First-principles data

Formula  Space group  System  Functional  Remark  Result  lab value
Sr2NiPtO6  P-3m1  -  CHGNet 0.3.0+D3(BJ) (machine-learned potential)  without LO-TO splitting  highest zone-center phonon frequency 666 cm-1  -
C<sub>16</sub>H<sub>12</sub>N<sub>8</sub>Se<sub>2</sub>  P-1  at a pressure of 3 GPa  HSE06+D3  -  calculated band gap 2.74 eV  -
ZrPdSn intermetallic  Pnma  -  PBEsol  -  density of states within about 0.4 eV of the Fermi level 0.675 states/eV per atom  -
SbSeCl  P6<sub>3</sub>mc  -  HSE06+D3  -  elastic constant C33 17.36 GPa; elastic constant C44 5.24 GPa; Poisson's ratio (Hill average) 0.261  -
MoMg<sub>6</sub> intermetallic  Fm-3m  -  r2SCAN  -  volume 21.9 Å³/atom  -
Au<sub>3</sub>AsSe<sub>4</sub>  P-43m  -  PBEsol  without LO-TO splitting  highest zone-center phonon frequency 185 cm-1  -
Fe<sub>2</sub>Au<sub>6</sub>Li intermetallic  C2/m  -  mBEEF  doubtful: it includes the strain energy of another functional's geometry  formation energy -0.16 eV/atom  -
titanium ruthenium nickel silicide Ti<sub>2</sub>RuNi<sub>2</sub>Si<sub>5</sub>  P4/mmm  -  HSE06  -  density of states within about 0.4 eV of the Fermi level 0.352 states/eV per atom  -
zinc bismuth lead oxide ZnBi<sub>2</sub>PbO<sub>6</sub>  R3  -  PBEsol  -  density 9.259 g/cm³; mean distance to the nearest neighbour 2.141 Å; lattice constant a 5.810 Å; lattice constant c 28.95 Å; mean distance from the Zn site to its 6 nearest neighbours 2.137 Å  -
SrSO  Imm2  -  MACE-MPA-0 (machine-learned potential)  doubtful: it relaxed to a cell whose proportions differ from the given one's by over 8%  volume 21.9 Å³/atom  -
orthorhombic SiS<sub>2</sub>  -  uniaxial strain ε = +1% along [001]  MACE-MPA-0+D3(BJ) (machine-learned potential)  -  volume 24.4 Å³/atom  unstrained SiS2 (Ibam): volume = 24.96 Å³/atom (diffraction)
C<sub>5</sub>H<sub>6</sub>IN<sub>3</sub>O<sub>2</sub>  P2<sub>1</sub>2<sub>1</sub>2<sub>1</sub>  at a pressure of 1 GPa  HSE06+D3(BJ)  -  calculated smallest direct gap 2.599 eV  C5H6IN3O2 (P212121) at ambient pressure: optical gap = 2.53 eV (UV-Vis transmission cutoff)